Computed values

Ti2TaGe2 (space group No. 127)
functional: r2SCAN meta-GGA
theoretical density: 8.75 g/cm³
energy above the convex hull of competing phases: -1 meV per atom
cohesive energy of the solid: 5.66 eV per atom
D(E_F): 0.43 per eV per atom

ramsdellite-type TiO2
functional: BSE on r2SCAN
linear dichroism at the O 1s absorption edge: 1.07 Mb
Bethe-Salpeter exciton binding energy E_b of the first O 1s absorption peak: 0.7 eV

SrSi6N8 (space group Imm2), temperature: 300
functional: HSE06 hybrid DFT
isotopically pure mean κ_L at room temperature (HSE06, BTE): 13.24 W/m-K
relative contribution of four-phonon processes to the scattering of heat-carrying modes at room temperature, from the Boltzmann transport equation with HSE06: 12.3 %
thermal-conductivity-weighted median phonon mean free path at room temperature from HSE06 BTE calculations: 19.6 nm

Sr2VCl6 (space group No. 14)
functional: r2SCAN+U
MFP above which phonons contribute half of κ_L at room temperature from the Boltzmann transport equation with r²SCAN+U: 15.6 nm
four-phonon scattering fraction for heat-carrying modes at room temperature from the Boltzmann transport equation with r2SCAN+U: 9.7 %

PrIr3Al2 (space group No. 191)
functional: r2SCAN, for the best-conducting or the mean polarisation
remark: above a zero of ε1 at 4.61 eV that is too damped to count
lowest plasmon energy ħω_p (highest-conductivity or averaged polarization): 17.01 eV

MgAl2GeN4 (space group Pmn21), temperature: 300
functional: r2SCAN meta-GGA
highest directional κ_L at room temperature (r2SCAN): 93.44 W/m-K
κ_L (avg., isotopically pure, 300 K, r2SCAN-BTE): 98.13 W/m-K
four-phonon (4ph) share of scattering among the phonons responsible for heat transport at room temperature from the Peierls–Boltzmann equation in r2SCAN: 1.6 %
κ-weighted median phonon MFP (r2SCAN, BTE, 300 K): 357.7 nm
aa component of the lattice thermal conductivity tensor at room temperature (BTE with r2SCAN force constants): 93.44 W/m-K
κ_L along b at room temperature (r2SCAN, phonon BTE): 83.68 W/m-K

Sc2AlSi2 (space group P4/mbm)
functional: r2SCAN+rVV10
average interband ε_2 from 800 to 2500 nm: 26.1
volume-normalized absorption cross-section of a small spherical particle in water, averaged over λ = 700–1350 nm: 4.8 μm² per μm³
volume-normalized absorption cross-section of a small spherical particle in water, averaged over λ = 400–700 nm: 10.7 μm² per μm³

Mg3Pd4Bi (space group No. 166)
functional: DFT (PBEsol)
magnetic moment per atom: 0.00 μB per atom

Mn3Au11 (space group No. 12)
functional: r2SCAN meta-GGA
site magnetic moment (max.): 4.31 μB
net magnetization: 0.00 T
Fermi-level spin polarization magnitude: 0.00 %
E(lowest non-FM order) − E(FM): -7 meV per magnetic atom

ThTc2Si2 (space group No. 139)
functional: r2SCAN meta-GGA
blueshift of the highest-frequency Raman-active mode under 1% linear compression: 11.7 cm-1

Sc4SiTe3 (space group No. 166)
functional: phonons alone in r2SCAN, at 300 K
electron λ_mfp (300 K, r2SCAN): 5.4 nm

Mg2AsN3 (space group No. 36), (010) face
functional: r2SCAN meta-GGA
surface energy γ: 1.51 J/m^2

Ta3Zn (space group Fm-3m)
functional: Ziman's formula (on r2SCAN's electron-phonon coupling, with PBEsol's spin-orbit correction)
temperature coefficient of the phonon-limited resistivity at room temperature (r2SCAN, with any spin-orbit correction): 0.351 % per K

rock-salt KCl
functional: r2SCAN+rVV10
volume per atom: 30.3 Å³/atom
observed: volume 31.15 Å³/atom (diffraction)

PtSn4 (space group No. 68)
functional: r2SCAN meta-GGA
formation energy per atom: -0.22 eV per atom

ordered Mg1.5Zn0.5Ag3 (space group No. 99)
functional: r2SCAN meta-GGA
bulk modulus B_0: 81 GPa

ordered CdSe0.5S0.5 (space group No. 156)
functional: a thermal average over PBEsol's bands (fitted to HSE06's)
electron conductivity effective mass (HSE06): 0.153 m0

AgCu2SbSe4 (space group No. 82)
functional: HSE06 hybrid DFT
theoretical bandgap: 0.00 eV

Ba9Nb2O(CN2)N8 (space group P-1)
functional: r2SCAN+rVV10
bulk modulus B_0: 64 GPa

β-NaFeO2-type LiGaSe2
functional: r2SCAN meta-GGA
volume per atom: 23.5 Å³/atom
observed: volume 22.98 Å³/atom (diffraction)

Y2Sc2Hg2O (space group I4/mmm)
functional: r2SCAN meta-GGA
bulk modulus B_0: 92 GPa

LaNd3Ga4O12 (space group No. 6)
functional: Boltzmann equation in r2SCAN
off-diagonal share of the lattice thermal conductivity at room temperature from r2SCAN Boltzmann transport: 10.92 %
ratio of largest to smallest principal lattice thermal conductivity at room temperature from the phonon Boltzmann equation at the r²SCAN level: 1.29
r2SCAN phonon thermal conductivity κ_ph in the direction of poorest heat conduction at room temperature: 4.89 W/m-K
mean relative spectral width of the phonon modes at room temperature from Boltzmann transport theory at the r²SCAN level: 2.77 %
κ_l,avg (300 K, phonon BTE, r2SCAN): 5.63 W/m-K

CdTiO3 (space group No. 62), gap: HSE06, wavelength: 589, thickness: 500
functional: r2SCAN with independent particles and HSE06's gap, at 589 nm
n at 589 nm (for ħω < direct E_g): 2.46
double refraction at 589 nm (if that is longer than the direct-gap wavelength): 0.021

Gd3Sb5O12 (space group No. 217)
functional: r2SCAN with the gap of HSE06, with independent particles
193 nm k value of the film: 0.95
film n at 193 nm: 2.32